compound  symmetry  case  theory  remark  result  experimental value
Lu₃SbO₇  Cmcm, No. 63  -  the study of doping limits (r2SCAN, against HSE06's band edges)  -  n-type doping limit below the conduction-band bottom 1.18 eV; p-type doping limit above the valence-band top 1.32 eV  -
Li₂HfI₆  R3̄, No. 148  (0001) surface plane  r2SCAN+D4  -  ionization potential 6.6 eV  -
Cu₂HgSiSe₂S₂  C2, No. 5  -  r2SCAN meta-GGA  -  density 5.77 g/cm³; energy above competing phases 21 meV/atom; cohesive energy 3.41 eV/atom  -
Sr₈Ga₈O₁₉  Cm, No. 8  (041) surface plane  r2SCAN meta-GGA  may be polar  surface energy 1.1 J/m²  -
CdIn₂SiSb₄  I4̄2m, No. 121  -  HSE06+D3  -  computed least direct gap 0.93 eV; computed band gap with spin-orbit coupling 0.71 eV; density 5.73 g/cm³; energy above competing phases 58 meV/atom  -
BaLaCuS₃  Cmcm, No. 63  -  r2SCAN meta-GGA  -  volume 25 Å³ per atom  -
Nb₂Cr₂C₃  C2/m, No. 12  (201) surface plane, no spin  GGA-PBEsol  -  surface energy 2.5 J/m²  -
CaScSb  I4/mmm, No. 139  -  GGA-PBEsol  -  shear modulus 32 GPa; Young's modulus 80 GPa  -
La₂EuO₃  P3̄m1, No. 164  -  r2SCAN+rVV10  the magnetic order is undecided  net magnetic moment 1.2 μB per atom  -
Ag16Hg8Sn7VSe8S24  Cm  -  r2SCAN+rVV10  -  shear modulus 12 GPa; Young's modulus 34 GPa  -
Sr₂SiS₄  P2₁/m, No. 11  -  DD-r2SCANH with spin-orbit coupling  -  computed band gap 4.8 eV  optical gap 4.35 eV (roughly, the onset of absorption, at an unstated temperature, by diffuse reflectance, on a powder)
La₇YSc₈O₂₄  Cm, No. 8  (131̄) surface plane  r2SCAN meta-GGA  -  surface energy 1.4 J/m²  -
Zn₂Ti₃O₈  P6₃mc, No. 186  -  r2SCAN meta-GGA  -  shear modulus 56 GPa; Young's modulus 151 GPa  -
ordered Hf₀.₅Zr₀.₅AuGa  P6̄m2, No. 187  (0001) surface plane  r2SCAN meta-GGA  on the Hf side of (0001), with the saddle 0.65 eV below the gas  barrier to splitting gaseous NH3 in r2SCAN 0.00 eV  -
Cd₃UO₆  P2₁/c, No. 14  (113̄) surface plane  r2SCAN meta-GGA  -  surface energy 0.9 J/m²  -
clinopyroxene MgFeSi₂O₆  C2/c, No. 15  -  r2SCAN meta-GGA  -  volume 10 Å³ per atom  -
Nb₄CuSi  P4/mcc, No. 124  (221) surface plane  r2SCAN meta-GGA  -  surface energy 2.5 J/m²  -
AlTaO₄  C2/m, No. 12  -  HSE06 hybrid DFT  -  computed least direct gap 6.14 eV; density 6.42 g/cm³; energy above competing phases -27 meV/atom  AlTaO4 (alumotantite, Pbcn): density 7.47 g/cm³
CaNi₂SiP  P4/nmm, No. 129  (111) surface plane, no spin  r2SCAN meta-GGA  -  surface energy 1.4 J/m²  -
TaW₂Si₆  C222, No. 21  -  r2SCAN meta-GGA  -  volume 14 Å³ per atom  -
Sc4Co3Cu  P4/mmm  -  r2SCAN+rVV10  48% if the elements aren't told apart  share of the equilibrium shape on its main form of face 30 %  -
CuAu II  -  -  r2SCAN meta-GGA  -  bulk modulus 158 GPa  CuAu (alloy, Fm-3m): bulk modulus 163 GPa ((C11+2C12)/3 from measured elastic constants)
Rb₂AlF₅  P4/mmm, No. 123  -  r2SCAN meta-GGA  -  shear modulus 18 GPa; Young's modulus 45 GPa  -
As₄Se₄  P2₁/c, No. 14  (010) surface plane  r2SCAN+rVV10  -  semilocal electron affinity 4.15 eV; semilocal ionisation energy 5.24 eV  -